Computed values

Formula	Symmetry	System	observed	Theory	Remark	Calculated energy gap [eV]
δ-V₂O₅	-	-	V2O5 (orthorhombic layered (Pmmn)): optical gap = 2.3 eV (single crystal, 300 K, transmission EELS)	LAK	-	1.6
MgZnF₄	No. 65	under biaxial strain of -2.25% in the (001) plane, other dimensions fixed	-	PBE+D4	-	4.8
PbZrO₃	No. 38	-	-	DFT (PBE)	-	2.7
Al2TeSe	P-6m2	-	-	HSE06 hybrid DFT	-	1.5
Cu₂SSe	No. 156	-	-	vdW-DF2	-	0.0
KTiOTe	No. 25	under biaxial strain of +2% in the (010) plane	-	DFT (PBE)	-	0.0
HfTiO₄	No. 65	-	HfTiO4 (orthorhombic, Pbcn): optical gap = 3.42 eV (film, as deposited, indirect allowed transition, XPS Hf:Ti 0.48:0.52, optical absorption)	GW (G0W0@LDA)	-	3.8
FeNi₃B₂	No. 42	-	-	DFT (PBE)	-	0.0
GaAlN₂	No. 31	-	-	HSE06@PBE	-	4.3
In₂AlP₃	No. 164	ordered P3̄m1 structure with 17% unlike-atom pairs	-	DFT (PBE)	-	0.0
ScAuAl	No. 216	-	-	DFT (PBEsol)	-	0.0
NiCo₅Pd₂	No. 156	under biaxial strain of -3% in the (0001) plane	-	DFT-LDA	-	0.0
ScSn₂TaO₆	No. 38	-	-	DFT (PBEsol)	-	2.2
hexagonal La2O3	P-3m1	-4.5% biaxial strain in the (11-20) plane	unstrained La2O3 (P-3m1): band gap = 6.0 eV (indirect, approximate)	HSE06 hybrid DFT	-	5.0
epsilon-TaN	No. 189	uniaxial strain ε = +1.6% along [0001]	unstrained TaN (ε, hexagonal, P-62m): band gap = 0 eV (a metal, no gap)	LAK	-	0.0
Zr₄CN₃	No. 166	under biaxial strain of +1.5% in the (101̄0) plane, other dimensions fixed	-	DFT (PBEsol)	-	0.0
ScYO₃	No. 167	fixed ScLuO₃ cell	ScYO3 (phase not stated): band gap = 5.8 eV (film, co-sputtered on Ge)	HSE06+D3(BJ)	-	5.2
WSTe	No. 160	-	-	r2SCAN+rVV10	-	0.7
CSiO4	I41md	-	-	DFT (PBEsol)	-	4.9
Ti₂SSe₃	-	two-dimensional crystal	-	DFT (PBE)	-	0.4
WMoSTe₃	No. 156	under biaxial strain of +1% in the (0001) plane	-	GW (G0W0@LDA)	doubtful: the step to a band edge, which was taken from another method's bands, may not hold here	0.6
MoReS₄	No. 160	at 6 GPa	-	rev-vdW-DF2	-	0.0
W3MoS8	P-6m2	-	Mo0.25W0.75S2 (alloy, P63/mmc): optical gap = 1.9 eV (1 layer, reflectance contrast at room temperature)	DFT (PBE)	-	0.8
Zn₂SSe	No. 156	-	-	PBE0@PBE	-	3.1
spinel CdAl₂S₄	-	-	CdAl2S4 (I-4): optical gap = 3.94 eV (assuming a direct transition, at 85 K, from optical transmittance and reflectance, on a single crystal)	HSE06 hybrid DFT	-	3.5
SnGe₂Si₅	No. 156	at 2 GPa	-	GFN1-xTB (tight binding)	-	0.0
K₅AgS₃	No. 189	under biaxial strain of +0.5% in the (0001) plane	-	HSE06@PBE	-	2.1
AgAlSSe	R3m	-	-	HSEsol	-	0.4
InGa₂Al₂P₅	No. 44	under biaxial strain of -2.4% in the (010) plane	-	DFT (PBE)	-	1.1
SrCu2S2	I4/mmm	on the lattice of BaCu2S2	-	DFT (PBEsol)	-	0.8
cubic perovskite PbHfO₃	-	-	PbHfO3 (perovskite, Pbam): band gap = 3.4 eV (optical measurement)	mBJ	-	3.5
ZrSiC2	R3m	+3% biaxial strain in the (0001) plane	-	PBEsol+SOC	-	1.1